Calculated properties

[GGA-PBEsol] BaO6SrTi2 (space group P4mm, No. 99), neutral titanium-site vacancy (site 1 of 2), simulation box of 30 atoms: mean radial displacement of the defect's first coordination shell (positive outward) = 0.115 Å, maximum host-atom displacement Δr_max = 0.168 Å
[GGA-PBEsol] Se (space group P3_121, No. 152), neutral oxygen at an interstitial site, simulation box of 27 atoms: maximum host-atom displacement Δr_max = 0.479 Å
[GGA-PBE] omega-Zr (space group P6/mmm), (0001) surface, 8.4 Å film: workfunction = 3.42 eV [measured: Zr (P63/mmc): work function = 4.21 eV (polycrystal, thermionic)]
[GGA-PBE] OZr3 (space group P6_322, No. 182), neutral oxygen self-interstitial, 24-atom cell, O-rich growth conditions: E_form = -5.26 eV
[GGA-PBE] SSeW, neutral tungsten-site vacancy in a sheet, 36-atom supercell, elemental reference states (remark: doubtful: it includes the strain energy of another functional's geometry): E_form = 5.82 eV
[r²SCAN+D3(BJ)] BiSbI6 (space group R3) (remark: doubtful: it includes the strain energy of another functional's geometry): ΔE_f = -0.72 eV atom⁻¹
[GGA-PBE] GaBAs2 (space group R3m), (11-20) surface, 11.2 Å film: average nearest-neighbor distance = 2.173 Å, height difference between the highest and lowest nuclei in the film = 10.41 Å, separation of the closest pair of atoms = 2.058 Å
[HSE] C2SiTi (space group P6_3mc, No. 186), hafnium-for-titanium substitution, substitution level 1/8: theoretical widest DOS gap near the Fermi level E_F = 1.610 eV, theoretical energy gap between occupied and unoccupied states = 1.610 eV
[LDA] Al2SbBi (space group R3m), Te substituting for Sb, 1 in 7: a-axis lattice constant = 4.395 Å, c-axis length = 21.50 Å, mean distance between the dopant and its 4 nearest neighbours = 2.754 Å, relative change in mean atomic volume = 1.105 %
[MACE-MPA-0 (machine-learned potential)] Zr2Ni (space group I4/mcm): average volume per atom = 18.7 Å³ per atom [measured: volume = 18.32 Å³/atom (diffraction)]
[GGA-PBEsol] Au (space group Im-3m), (111) surface, 3.7 Å film: average nearest-neighbor distance = 2.696 Å, height difference between the highest and lowest nuclei in the film = 2.645 Å, separation of the closest pair of atoms = 2.645 Å
[GGA-PBEsol] quartz-type GeO2 (0001) surface, 5.7-Å-thick slab: theoretical lowest direct bandgap = 2.122 eV [measured: bulk GeO2 (hexagonal, quartz type, P3121): band gap = 6.6 eV]
[GGA-PBE] As2Ba2Mn3O2 (space group I-4m2, No. 119) (remark: doubtful: the average over energy may be far from the value at the Fermi level itself, and can even change the other way): spin polarisation in the vicinity of the Fermi level = -23.35 %
[GGA-PBEsol] Co2Si2Zr (space group I4/mmm, No. 139), nickel-for-cobalt substitution, substitution level 1/10: substitution energy = 0.09 eV
[GGA-PBEsol] Sn2PbGeSi8 (space group Cm): ΔE_f = 0.18 eV atom⁻¹
[GGA-PBEsol] zeta-C3Nb4: average DOS within approximately ±0.2 eV of the Fermi level = 0.389 states/eV per atom
[LDA (VWN)] InGaSSe (space group R3m): theoretical energy band gap = 0.39 eV
[GGA-PBEsol] CdInNi2Zr (space group Cmmm, No. 65): ΔE_f = -0.23 eV atom⁻¹
[GGA-PBE] CN2Nb3 (space group P-6m2, No. 187): bulk modulus = 296 GPa
[GGA-PBEsol] Hg3Li (space group P6_3/mmc, No. 194): ΔE_f = -0.27 eV atom⁻¹ [measured: formation enthalpy = -110 kJ/mol (give or take 0.022, at 291 K)]
[GGA-PBE] Al5InN6 (space group P31m, No. 157), tin-for-aluminum substitution (site 1 of 2), substitution level 1/15: substitution energy = 4.79 eV
[GGA-PBEsol] NaO2Sb (001) surface (space group C2/c, No. 15), 8.7-Å-thick slab: ionization potential (IP) = 4.65 eV
[TPSS] α-quartz SiO2 (space group P3221), (0001) surface, 9.1 Å film (remark: doubtful: it includes the strain energy of another functional's geometry): specific surface energy = 2.36 J m-2 [measured: SiO2 (quartz, P3121): mean surface energy = 0.78 J/m² (powder)]
[RPBE+U] NbFeSb (space group F-43m), neutral Fe vacancy, 24-atom cell (remark: doubtful: the moment doesn't fit the electron count, so bands are partly filled on this k-mesh): total magnetization of the cell = 4.481 μ_B, maximum local spin moment = 1.992 μ_B
[GGA-PBE] CoMnPd2 (110) surface (space group Pmmm, No. 47), 4.4-Å-thick slab: average nearest-neighbor distance = 2.552 Å, height difference between the highest and lowest nuclei in the film = 2.328 Å, separation of the closest pair of atoms = 2.418 Å
[r²SCAN] TiVGe4 (space group F222), (110) surface, 8.5 Å film: magnetic moment = 0.21 μB/atom
[GGA-PBEsol] GeSi3Ti2 (space group P2, No. 3), bismuth-for-germanium substitution (site 1 of 2), substitution level 1/6: average DOS within approximately ±0.4 eV of the Fermi level = 0.346 states/eV per atom
[HSE] F3La2N3Y2 (space group Pm, No. 6), strontium-for-lanthanum substitution (next to 4 F and 3 N), 12.5% Sr doping (remark: doubtful): total magnetization of the cell = 0.500 μ_B, maximum local spin moment = 0.082 μ_B
[GGA-PBE] Cu, (0001) film, about 13 Å thick: average DOS within approximately ±0.2 eV of the Fermi level = 0.353 states/eV per atom
[GGA-PBE] AgAu5Li2 (space group C222, No. 21): average volume per atom = 17.0 Å³ per atom
[GGA-PBEsol] SiGe (space group Pmma), Co substituting for Si, under -1.2% of biaxial strain in the (100) plane ({110} on the underlying cubic axes), 1 in 16: a-axis lattice constant = 3.949 Å, unit-cell parameter b = 3.888 Å, c-axis length = 5.485 Å, mean distance between the dopant and its 4 nearest neighbours = 2.240 Å, relative change in mean atomic volume = -0.020 %
[MACE-MPA-0 (machine-learned potential)] Cd4SSeTe2 (space group Pmm2): average volume per atom = 32.2 Å³ per atom